Computed values

Li2PdH2 in I4/mmm
functional: r2SCAN meta-GGA
incompressibility: 48 GPa

ordered Cd0.5Zn0.5Te in I-42d, tetragonal
functional: Boltzmann equation in r²SCAN
off-diagonal share of the lattice thermal conductivity at room temperature from r2SCAN Boltzmann transport: 1.98 %
ratio of maximum to minimum directional lattice thermal conductivity at room temperature from the Boltzmann transport equation with the r2SCAN functional: 1.08
lattice thermal conductivity along the least conductive direction at room temperature (BTE, r2SCAN): 5.20 W m⁻¹ K⁻¹
average phonon linewidth-to-frequency ratio at room temperature from the Boltzmann transport equation with r2SCAN: 1.35 %
κl,avg at room temperature (r²SCAN): 5.48 W m⁻¹ K⁻¹
expt.: Cd0.5Zn0.5Te (alloy, F-43m): thermal conductivity 2.473 W/(m K) (295 K, photopyroelectric diffusivity and effusivity)

ordered RuSe0.5S1.5 in R-3, rhombohedral
functional: r²SCAN+rVV10
E_form: -0.6 eV atom⁻¹

Ce2OS2 in P2_1/c, monoclinic
functional: r2SCAN meta-GGA
largest atomic magnetic moment: 0.93 μ_B
spontaneous magnetization: 0.21 T
energy advantage of parallel spin alignment over the best alternative arrangement: 1 meV per magnetic atom

SrRh12B6 in R-3m, rhombohedral
functional: r2SCAN meta-GGA
E_form: -0.4 eV atom⁻¹

Cu4MnTe4 in C2/m, monoclinic
functional: r2SCAN meta-GGA
E_form: -0.2 eV atom⁻¹

ordered Mg0.25Hg0.25Cd0.5Te in I-42m, tetragonal
functional: r²SCAN+rVV10
net magnetic moment μ: 0.0 μB/atom

Sr2GdCu2NbO8 in I4/mcm, tetragonal
functional: r²SCAN+U
modulus of rigidity (G): 79 GPa
Young's modulus: 199 GPa

HfRu in Fd-3m
functional: r²SCAN, from the Fermi surface
directionally averaged Drude plasma energy: 5.99 eV

ScSbS3 in P2_1/m, monoclinic
functional: AMSET without the carriers' screening of phonons (r²SCAN's bands fitted to HSE06's, with spin-orbit coupling)
μp at 900 K from AMSET: 5 cm2/V·s
p-type PF_max (AMSET, 900 K): 6.2 μW/(cm K²)
Seebeck coefficient calculated with AMSET at 900 K and a hole concentration of 10¹⁹ cm⁻³: 442 μV/K
peak p-type ZT at 900 K with an assumed lattice thermal conductivity: 0.44
AMSET hole mobility along the second-best axis at 900 K: 6 cm2/V·s
1/τ_POP (holes, pure crystal, 900 K): 330.0 per ps

YScSb in P4/nmm
functional: r²SCAN+rVV10
remark: the magnetic order is undecided
net magnetic moment μ: 0.1 μB/atom

MgPdTe in F-43m, cubic, temperature: 300
functional: DFT (PBEsol)
four-phonon scattering fraction for heat-carrying phonons at room temperature (BTE, PBEsol): 13.9 %
PBEsol BTE phonon MFP at 50% thermal conductivity accumulation at room temperature: 37.6 nm

K2AgIrCl6 in P-3m1, trigonal
functional: r²SCAN+rVV10
average volume per atom: 27 A^3/atom

SrRh6Si4 in P-6m2, hexagonal, (30-31) slab
functional: r2SCAN meta-GGA
γ_surf: 1.9 J m-2

θ-Al2O3
functional: r²SCAN+rVV10
average volume per atom: 9 A^3/atom
expt.: volume 9.37 Å³/atom (diffraction)

W3B2 in Cmmm, orthorhombic, (111) slab
functional: r2SCAN meta-GGA
γ_surf: 2.8 J m-2